First-principles data

DD-RSH-CAM predicts that HgBrI (Cmc21) has a calculated band gap Eg of 4.19 eV. When HgBrI (alloy, Cmc21) is measured, the band gap is 2.7 eV (approximate absorption edge from UV-vis diffuse reflectance). HISS gives Ca4ZnCu5In2 (#38) a calculated band gap Eg of 0.00 eV. WC gives YNiAg (Pmma) a calculated band gap Eg of 0.00 eV. HSE predicts that Rh4Zn3As (I4/mmm) has an electronic density of states near the Fermi level (within about 0.2 eV) of 0.157 states/eV per atom. AM05 predicts that TiSn3S6Se2 (#166) has a 50th-percentile optical transition energy of 2.887 eV. vdW-DF-cx gives TiSn (#139) an electronic density of states near the Fermi level (within about 0.2 eV) of 0.976 states/eV per atom and a Fermi velocity averaged over the Fermi surface of 3.170 10⁵ m/s. HSE predicts that GaSc3N4 (#44) has a calculated band gap Eg of 2.35 eV. HSE predicts that Fe3CoPtNi7 (#47) has a net magnetization of 1.50 μ_B/atom. r²SCAN+D3(BJ) gives C2H5N11O2 (#2) a V/N of 10.2 Å³ per atom. Measurements on it find a volume of 10.44 Å³/atom (153 K, diffraction). HSE gives PbCuO2 (#65) a ΔHf of -0.53 eV/atom. LDA predicts that RhPtNiGa (#216) has a net magnetization of 0.20 μ_B/atom. rev-vdW-DF2 gives Si2Te3 (silicon sesquitelluride) (#162) (+2.25% shear strain between [1-100] and [11-20]) an electronic density of states near the Fermi level (within about 0.2 eV) of 0.353 states/eV per atom, a strain energy Es of 1.130 meV atom⁻¹ and a shear stress of 0.547 GPa. SCAN+rVV10 gives Tl2Ti2O7 (C2/m) a ΔHf of -2.17 eV/atom. PBEsol+U gives TlNiAlF6 (#149) a conduction-band effective mass of 4.00 m_0. PET-OMat-S (machine-learned potential) predicts that CuHg2AlSe4 (#121) has a compression modulus of 51 GPa. r²SCAN predicts that ScTa6Nb2 (P-3m1) (+1% uniaxial strain along [11-20]) has a calculated band gap Eg of 0.00 eV. r²SCAN+rVV10 predicts that W2SnS5Te (#8) has a calculated lowest direct band-gap energy E_dir of 0.823 eV. WC predicts that Ti2Fe3Al (P4/mmm) (on the lattice of V2Fe3Al) (remark: doubtful: the average over energy may be far from the value at the Fermi level itself, and can even change the other way) has an electronic density of states near the Fermi level (within about 0.2 eV) of 0.857 states/eV per atom. r²SCAN+rVV10 predicts that MnPtS4 (#12) has a compression modulus of 41 GPa. GGA-PBEsol gives Hf2NiCu3AlGa (#156) (at 2.5 GPa) a V/N of 14.4 Å³ per atom. rVV10 predicts that C7H10N2O2 (#2) (at 4 GPa) (remark: doubtful: the cell isn't fully relaxed; without LO-TO splitting) has a maximum zone-center phonon frequency (no LO-TO splitting) of 3165 cm-1. RS-DDH predicts that SrTa2Sb2O11 (#8) has a calculated band gap Eg of 4.42 eV. r²SCAN gives NaTlO (#59) a calculated band gap Eg of 0.96 eV. GGA-PBEsol predicts that NaMgYI6 (#149) has a second-order elastic constant C13 of 9.01 GPa, a second-order elastic constant C33 of 19.21 GPa, a second-order elastic constant C44 of 5.82 GPa, a VRH Poisson's ratio of 0.305, a polycrystalline longitudinal sound velocity of 2.364 km s⁻¹ and a transverse elastic wave velocity in the polycrystal of 1.253 km s⁻¹.